crystal & space group & system & method & remark & atomic volume [Å³/atom] & observed \\
\hline
rhombohedral Br1 Cl1 Cs1 K1 O8 & R3m, rhombohedral & - & MACE-MPA-0+D3(BJ) (machine-learned potential) & - & 18.4 & - \\
Ca3Ga4Si2 & C2/m & - & PBEsol & - & 21.6 & - \\
trigonal Al1 Cu2 Fe1 O4 & P$\bar{3}$m1, trigonal & +3% biaxial strain parallel to (10$\bar{1}$0) & PET-OMat-S (machine-learned potential) & - & 10.9 & - \\
rhombohedral Bi1 Mg1 S1 Se1 & R3m, rhombohedral & - & WC & - & 23.0 & - \\
KCuGaF6 & C2 & - & PBEsol & - & 15.2 & KCuGaF6 (P21/c): volume = 13.52 Å³/atom (diffraction) \\
trigonal Al3 Ga5 S3 Se5 & P3m1, trigonal & P = 4.5 GPa & PET-OMat-S+D3(BJ) (machine-learned potential) & - & 21.1 & - \\
hexagonal Ca1 Pt3 Si2 & P6/mmm, hexagonal & - & rMS-RPBEl & - & 16.9 & - \\
monoclinic H6 Si2 Zn1 & P2$_1$/c, monoclinic & - & r2SCAN+D3(BJ) & - & 12.7 & - \\
tetragonal Mn7 Pd9 & I4/mmm, tetragonal & - & PET-OMat-S (machine-learned potential) & not the ground state & 15.2 & - \\
CuGa2AlO5 & P3m1 & - & BEEF-vdW & doubtful: it relaxed to a cell whose proportions differ from the given one's by over 8% & 11.7 & - \\
CaAuBi & P4/nmm & - & WC & - & 26.6 & CaAuBi (F-43m): volume = 26.80 Å³/atom (diffraction) \\
monoclinic Na2 O4 Sc1 Ti1 & P2/m, monoclinic & +1.6% biaxial strain parallel to (001) & PBEsol & - & 11.3 & - \\
hexagonal C1 Sn1 Y2 & P6$_3$/mmc, hexagonal & ε_[11$\bar{2}$0] = -2.4%, uniaxial & HSE06 & - & 22.1 & - \\
GeSi5 & P3m1 & +1.2% uniaxial strain along [11-20] & Tersoff (force field) & - & 20.6 & - \\
monoclinic Fe6 Mn1 & C2/m, monoclinic & ε_[010] = +1%, uniaxial & r2SCAN & not the ground state; doubtful: it relaxed to a cell whose proportions differ from the given one's by over 8% & 12.5 & - \\
monoclinic Co2 In2 Pd3 & C2/m, monoclinic & - & PET-OMat-S (machine-learned potential) & - & 15.6 & - \\